First-principles data

Task: estimate the AM05 result for a Bi-for-S substitution (site 1 of 2) in ordered HgS0.5Se0.5 in P3m1 (on 1 of 8 sublattice sites) (remark: doubtful: it includes the strain energy of another functional's geometry).
Answer: substitution energy E_sub 1.40 eV

Q: What does r²SCAN give for CuPt-ordered InGaAs2 in R3m?
A: The computed E_LUMO − E_HOMO is 0.111 eV.

Q: What does GGA-PBE give for α-Ti(0001) surface in P63/mmc (18.6 Å slab)?
A: The density of electronic states g(E) within roughly 0.2 eV on either side of the Fermi level is 1.407 states/eV per atom.

Q: What does GGA-PBE give for GaAlS3(001) surface in C2/m (13.8 Å slab)?
A: The surface energy γ is 0.57 J m-2.

Task: estimate the GGA-PBEsol result for InGa4AlN6 in P3m1.
Answer: bulk modulus 178 GPa

Task: estimate the GGA-PBE result for PtPdSi4(11-20) surface in R-3m (8.7 Å slab).
Answer: work function φ 4.56 eV

Q: What does GGA-PBEsol give for Fe5CoNi2(010) surface in Cmm2 (3.8 Å slab)?
A: The density of electronic states g(E) within roughly 0.2 eV on either side of the Fermi level is 1.166 states/eV per atom and the maximum local spin moment is 2.809 μ_B.

Q: What does GGA-PBE give for SnGeSb2Te5 in Cm?
A: The ΔHf is -0.11 eV/atom.

Experimentally, ZnS (F-43m) has a = 5.409 Å (sphalerite (zinc blende)).
Q: What does DFT-LDA give for zinc blende ZnS in F-43m?
A: The a is 5.285 Å.

Q: What does GGA-PBE give for a neutral Ni interstitial in Co3NiSi8 in I4/mmm (24-atom cell)?
A: The largest host-atom relaxation distance is 0.130 Å.

Q: What does GGA-PBE give for InGa2Al2Sb5(11-20) surface in R3m (4.5 Å slab)?
A: The mean nearest-neighbour (NN) spacing is 2.667 Å, the film thickness measured between the outermost atomic centers is 3.146 Å and the closest atom–atom distance is 2.643 Å.

Q: What does PET-OMat-S (machine-learned potential) give for a Ta-for-Hf substitution in C15 HfV2 in Fd-3m (on 1 of 8 sublattice sites)?
A: The substitution energy E_sub is -0.35 eV.